We ran GFN1-xTB (tight binding) on Ga3P2As (P3m1) and found that its modulus of rigidity (Hill average) is 34.54 GPa, its modulus of elasticity (Hill average) is 88.06 GPa, its elastic stiffness c11 is 116.9 GPa, its elastic stiffness c12 is 44.05 GPa, its elastic stiffness c13 is 35.40 GPa and its elastic stiffness c33 is 122.9 GPa.
We ran PBEsol on trigonal Ni5Pd (P-3m1) and found that its volume is 11.3 Å3/atom.
We ran PBEsol on β1-PdZn ([100] axis strained uniaxially by -2%) (remark: without LO-TO splitting) and found that its highest-frequency Γ mode without LO–TO splitting is 217 cm-1.
Experiment gives Mg0.5Zn0.5O (alloy) a band gap of 4.5 eV (film). When tetragonal MgZnO2 (P-4m2) ((100) biaxial strain, ε = +1.2%) is calculated with HSE06@PBE, the calculated band gap Eg is 3.49 eV.
Experiment gives Fe2CoGa (Fm-3m) a saturation moment per atom of 1.27 μB (L2_1). When cubic Fe2CoGa (Fm-3m) is calculated with LDA, the net spin moment is 1.36 μB/atom.
We ran PET-MAD-S 1.6 (machine-learned potential) on CdB4Ga (Pmmm) and found that its volume is 10.5 Å3/atom.
We ran MACE-MPA-0 (machine-learned potential) on tetragonal Ba3HfSn2O9 (P4/mmm) and found that its bulk modulus B0 is 141 GPa.
When Pb2SnHfO6 (P4mm) is calculated with SCAN (remark: doubtful: it includes the strain energy of another functional's geometry), the formation enthalpy is -2.19 eV per atom.
When BaTiO3 (Amm2) (+3% uniaxial strain along [010], other dimensions held) is calculated with AM05, the strain energy Es is 7.809 meV per atom and the uniaxial stress (tension positive) is 6.130 GPa.
We ran PBE on monoclinic Tm2Pr3Fe2 (C2/c) and found that its formation enthalpy is 0.09 eV per atom.
When orthorhombic BaPbZr2O6 (Pmm2) is calculated with MACE-MPA-0 (machine-learned potential), the modulus of rigidity (Hill average) is 64.73 GPa and the modulus of elasticity (Hill average) is 167.8 GPa.
When CuRhO2 (R-3m) is measured, the optical gap is 1.9 eV (roughly, at an unstated temperature, by diffuse reflectance, on a powder). When 3R-CuRhO2 ([1-100] axis strained uniaxially by +1.6%) is calculated with GW (G₀W₀@PBE), the calculated band gap Eg is 1.43 eV.